First-principles data

BaTi2O5 in C2, -2.4% (100) biaxial strain / r2SCAN / electron effective mass m* 0.98 m_e
Rh3Ag3Sb2 in P4mm, on the lattice of Co3Ag3Sb2 / PBEsol / near-Fermi-level density of states (DOS, window half-width ≈ 0.2 eV) 0.542 states/eV per atom
Ti5Nb2C3N4 in R3m, at 8 GPa / vdW-DF-cx / near-Fermi-level density of states (DOS, window half-width ≈ 0.4 eV) 0.332 states/eV per atom
LiPtInGa in F-43m / PBEsol / bulk elastic modulus 107 GPa
anatase-type SnO2 in I41/amd, -1.2% (001) biaxial strain / revPBE+D3(BJ) / atomic volume 13.8 Å3/atom [measured: unstrained SnO2 (P42/mnm): volume 11.92 Å³/atom (diffraction)]
AlCo in Pm-3m, constrained to the HfCo lattice / PBE / Fermi-surface average of vF 3.316 10⁵ m/s / largest local spin magnetic moment μ_spin 0.505 μB
Sr2TiHfO6 in P4/mmm / PBE (remark: doubtful) / hole effective mass (harmonic mean over directions) 1.312 m_e
Hf2CrN3 in P-3m1 / PBE (remark: not the ground state) / ΔEf -1.31 eV atom⁻¹
Zr2Si3C2Ge3 in Imm2 / PBE / atomic volume 17.3 Å3/atom
hexagonal Laves phase HfFe2, under uniaxial strain of +0.75% in the [0001] direction / PBE / net magnetic moment μ 1.01 μB per atom [measured: unstrained HfFe2 (Fd-3m): net moment 1.12 μB/atom (at 4.2 K)]
Sn4S3SeTe4 in P3m1 / revPBE+D3(BJ) (remark: doubtful: the average over energy may be far from the value at the Fermi level itself, and can even change the other way) / near-Fermi-level density of states (DOS, window half-width ≈ 0.4 eV) 0.392 states/eV per atom
In2GaAlSb4 in R3m / r2SCAN / D_calc 5.249 g/cm3 / average nearest-neighbor distance 2.710 angstrom / a-axis lattice constant 4.497 angstrom / cell parameter along the c axis 44.08 angstrom / average distance from the Sb site to its 4 nearest neighbors 2.755 angstrom
Ba2PbAs2 in Cmc21 / MACE-MPA-0 (machine-learned potential) / minimum optical phonon frequency ω_min at the Γ point (imaginary modes negative) 37.22 cm^-1
NaO3Cl in P21/m / PBEsol+D3 / bulk elastic modulus 36 GPa [measured: NaO3Cl (P213): bulk modulus 25.6 GPa (single crystal, 298 K, from single-crystal elastic constants)]
B2 RuSi / PBE (remark: doubtful) / near-Fermi-level density of states (DOS, window half-width ≈ 0.2 eV) 0.141 states/eV per atom
MgAg2SiS4 in I-4, +4.5% (001) biaxial strain / PBEsol / calculated direct band gap 1.768 eV
PdCoOS in R3m / r2SCAN (remark: doubtful: it includes the strain energy of another functional's geometry) / ΔEf -0.64 eV atom⁻¹
ZrSiC2 in P63mc / PBE / hole effective mass (harmonic mean over directions) 0.235 m_e
Mg3Sb2 in P-3m1 / PBEsol / D_calc 4.101 g/cm3 / average nearest-neighbor distance 2.868 angstrom / a-axis lattice constant 4.543 angstrom / cell parameter along the c axis 7.168 angstrom / average distance from the Sb site to its 7 nearest neighbors 2.944 angstrom [measured: density 3.99 g/cm³, a = 4.563, c = 7.234 Å (300 K, synchrotron powder XRD)]
antiperovskite Co4N / r2SCAN / net magnetic moment μ 1.33 μB per atom
rock-salt LiCl in Fm-3m / r2SCAN / atomic volume 16.5 Å3/atom [measured: volume 17.00 Å³/atom (diffraction)]
MoSeTe in P-6m2 / r2SCAN / hole effective mass (harmonic mean over directions) 0.989 m_e
NbFeCo3Cu3 in P-4m2, under uniaxial strain of -2.4% in the [001] direction / PET-OMat-S (machine-learned potential) / strain energy per atom 2.543 meV per atom / applied uniaxial stress (σ > 0 for tension) -2.767 GPa
YLuSi2O7 in C2, +1% uniaxial strain along [001] / PBE / calculated direct band gap 4.758 eV
SrCaO2 in P-6m2 / PBEsol / calculated direct band gap 3.345 eV
Mg4IBr7 in Cm / r2SCAN / ΔEf -1.72 eV atom⁻¹
NiTi2S2Se2 in Cm, -3% uniaxial strain along [100] / PBE / near-Fermi-level density of states (DOS, window half-width ≈ 0.2 eV) 0.385 states/eV per atom
B3P2As in Imm2 / PBEsol / minimum optical phonon frequency ω_min at the Γ point (imaginary modes negative) 217.5 cm^-1
Ti3AlN in Pm-3m, +1.5% biaxial strain in the (001) plane / PBE / atomic volume 14.3 Å3/atom
KLaTi2O6 in Amm2 / MACE-MPA-0 (machine-learned potential) / atomic volume 12.3 Å3/atom
Al2SeS in Pmn21, under uniaxial strain of +0.5% in the [001] direction / PBE / atomic volume 25.5 Å3/atom
Gd3Pd2Ni11B2 in Cmmm / PBE+U / a-axis lattice constant 5.140 angstrom / cell length b 8.628 angstrom / cell parameter along the c axis 11.03 angstrom